tantalum tungsten oxide (TaWO4) [P-6m2], Sb-for-Ta substitution, 1 in 4 | optB88-vdW | mean density of states in a window of roughly ±0.4 eV centred on EF: 0.211 states/eV per atom
ordered Sc0.5In0.5N [C2/m] | PET-MAD-S 1.6+D3(BJ) (machine-learned potential) | heat of formation: -1.15 eV/atom
intermetallic CoFe [P-6m2], (11-20) surface plane, 7.5 Å film | DFT (PBEsol) (remark: not the ground state; doubtful) | electron spin polarization in an energy window around EF: -71.81 %
delta′-NbN [P63/mmc], (10-10) surface, 7.8 Å film | rev-vdW-DF2 (remark: doubtful: it includes the strain energy of another functional's geometry) | surface energy σ: 2.54 J/m²
silver lithium indium sulfide (Ag6LiInS4) [I222] | LAK (remark: doubtful: it includes the strain energy of another functional's geometry) | heat of formation: -0.36 eV/atom
fluorite-type Al2Cu | r2SCAN meta-GGA | volume: 15.7 A^3/atom; vs observed: Al2Cu (I4/mcm): volume = 14.96 Å³/atom (diffraction)
intermetallic PdAl2 [Fm-3m], neutral vacant Al site, 48-atom cell, Al-rich | r2SCAN meta-GGA (remark: doubtful) | formation energy E_f: 2.18 eV
PtCu2 [I4/mmm], neutral Pt-on-Cu antisite, 27-atom cell | DFT (PBEsol) | mean density of states in a window of roughly ±0.4 eV centred on EF: 0.508 states/eV per atom
ordered Hf0.75Zr0.25O2 [Amm2], Nb-for-Hf substitution (site 1 of 2), 1 in 6 | r2SCAN meta-GGA (remark: doubtful: two programs disagree under PBEsol) | maximum spin magnetic moment on a single atom: 0.767 μB
purple plague (AuAl2), (111) surface plane, 6.9 Å film | MS2 | mean density of states in a window of roughly ±0.2 eV centred on EF: 0.576 states/eV per atom
CrVP2 [Imm2] | DFT-LDA | mean density of states in a window of roughly ±0.2 eV centred on EF: 0.583 states/eV per atom | ⟨vF⟩: 2.997 10⁵ m/s
L11 PtCu [R-3m], (10-10) surface plane, 6.3 Å film | DFT-LDA | computed electronic band gap: 0.00 eV
Ga4P3N [P-43m] | revPBE (remark: doubtful) | mean density of states in a window of roughly ±0.4 eV centred on EF: 0.031 states/eV per atom
Cd4S2SeTe [Cm] | PET-OMat-S+D3(BJ) (machine-learned potential) | incompressibility: 50 GPa
intermetallic PdNi [C2/m], (001) surface plane, 13.0 Å film | DFT-LDA (remark: doubtful: it includes the strain energy of another functional's geometry) | surface energy σ: 2.45 J/m²
intermetallic Pt2NiCd [C2/m], (010) surface plane, 8.3 Å film | DFT-LDA | surface energy σ: 2.12 J/m²